Sn<sub>3</sub>Sr<sub>4</sub>O<sub>10</sub> in I4/mmm, (100) in-plane biaxial strain of +1.6%; MN15-L; calculated band gap: 2.90 eV
magnesium peroxide in Pa-3; HSE; calculated smallest direct gap: 6.647 eV [observed: MgO2 (Pa-3): optical gap 4.41 eV (nanostructure, UV-Vis absorption)]
Sb in Im-3m, at 2 GPa; HSE; volume: 25.4 Å³ per atom [observed: Sb (R-3m) at ambient pressure: volume 30.14 Å³/atom (diffraction)]
AlCuAg<sub>2</sub>Se<sub>4</sub> in I-4, +3.6% uniaxial strain parallel to [001]; HSE; density of states within about 0.2 eV of the Fermi level: 0.610 states/eV per atom
CoNb<sub>3</sub> in P4/mmm; LDA; density of states within about 0.2 eV of the Fermi level: 0.975 states/eV per atom; mean Fermi velocity: 3.490 10⁵ m/s; spin polarisation near the Fermi level: 9.17 %; largest spin moment on one atom: 0.791 μB
LaMoN3 in P21/m, -1% biaxial strain in the (001) plane; r²SCAN; calculated band gap: 1.60 eV
sodium chromate in R-3; GGA-PBEsol; static permittivity: 6.8
PdFeS<sub>2</sub> in P-6m2, external pressure of 4 GPa; GGA-PBEsol (remark: doubtful); magnetocrystalline anisotropy (positive for an easy axis): -0.034 meV/atom
Al<sub>3</sub>Zr<sub>2</sub> in Fdd2, (001) in-plane biaxial strain of -3%; PET-MAD-S 1.6 (machine-learned potential); volume: 17.8 Å³ per atom
LaIn2BiSe4 in P2/m, +2.4% biaxial strain in the (010) plane; AM05 (remark: doubtful); refractive index at 589 nm: 4.768; extinction coefficient at 589 nm: 1.923
AlGaP<sub>2</sub> in P3m1, (0001) in-plane biaxial strain of +1%; GGA-PBEsol; strain normal to the (0001) plane: -0.441 %
CrWN2 in R3m, spins parallel; r2SCAN-L; net moment: 0.61 μB per atom
orthorhombic mercuric oxide; v2-sregTM; hole mass (harmonic mean over directions): 1.320 m_e
PbHf<sub>5</sub>Se<sub>8</sub> in C2/m; r2SCAN+rVV10; mean distance from the Hf site to its 6 nearest neighbours: 2.736 Å
Ni<sub>3</sub>FeCa<sub>2</sub>P<sub>4</sub> in P-4m2; BEEF-vdW (remark: not the ground state); density of states within about 0.2 eV of the Fermi level: 0.543 states/eV per atom; spin polarisation near the Fermi level: 12.28 %; largest spin moment on one atom: 1.395 μB
U<sub>2</sub>RbKO<sub>6</sub> in Fm-3m, +3% uniaxial strain parallel to [111]; HLE16; net moment: 0.20 μB per atom
Ag<sub>3</sub>Rb<sub>2</sub>KO<sub>6</sub> in C2/m, ordering with C2/m symmetry, 67% of pairs unlike; GGA-PBEsol; volume: 16.6 Å³ per atom
InNi<sub>2</sub>Gd<sub>2</sub> in P4/mbm; HSE; calculated band gap: 0.00 eV
Cr<sub>2</sub>SrKRbO<sub>8</sub> in R3m; DD-PBE0; calculated band gap: 6.10 eV
Ga<sub>2</sub>Ag<sub>2</sub>Y in I4/mmm, with the lattice vectors of YAg<sub>2</sub>Si<sub>2</sub>; PET-OMAD-S (machine-learned potential); shear modulus (Hill average): 34.58 GPa; Young's modulus (Hill average): 94.64 GPa; elastic constant C11: 135.6 GPa; elastic constant C12: 104.7 GPa; elastic constant C13: 109.6 GPa; elastic constant C33: 172.1 GPa
nitrogen in Cmcm, external pressure of 4.5 GPa; r2SCAN+D3(BJ) (remark: doubtful); hole mass (harmonic mean over directions): 2.907 m_e
Ta<sub>3</sub>WTe<sub>8</sub> in P-6m2, external pressure of 4 GPa; HSE; calculated band gap: 0.00 eV
Ba2Fe2O7 in Fd-3m; r²SCAN; volume: 13.2 Å³ per atom
Bi<sub>4</sub>Mg<sub>5</sub>Sr in P-3m1; revTPSS (remark: doubtful: it includes the strain energy of another functional's geometry); energy of formation: -0.43 eV per atom
Ni<sub>2</sub>Mn in Cm; optPBE-vdW; density of states within about 0.2 eV of the Fermi level: 1.056 states/eV per atom; largest spin moment on one atom: 3.081 μB
NbTaN<sub>2</sub> in Imm2, (001) in-plane biaxial strain of +1.6%; r²SCAN; longest distance from N to its first shell of neighbours: 2.261 Å; strain normal to the (001) plane: -0.841 %
Nb<sub>5</sub>C<sub>4</sub>N in R-3m; GGA-PBEsol (remark: without LO-TO splitting); top optical phonon: 662 cm⁻¹
Co<sub>2</sub>YCaSi in Imm2, with the lattice vectors of CaYCo<sub>2</sub>Ga; MACE-MPA-0 (machine-learned potential); bulk modulus: 62 GPa
TiHfTe<sub>4</sub> in C2/m; r2SCAN+D3(BJ); density: 7.047 g/cm³; mean distance to the nearest neighbour: 2.799 Å; lattice constant a: 13.32 Å; lattice constant b: 15.52 Å; lattice constant c: 9.453 Å; β of the conventional cell: 134.7 °
CsLi<sub>2</sub>ICl<sub>2</sub> in I-42m; HSE; calculated band gap: 5.60 eV
AgGa2PSe2 in I-4m2; r²SCAN; calculated band gap: 0.73 eV
C<sub>6</sub>H<sub>8</sub>P<sub>2</sub>O<sub>4</sub> in P2<sub>1</sub>/c; rVV10; energy of formation: -0.41 eV per atom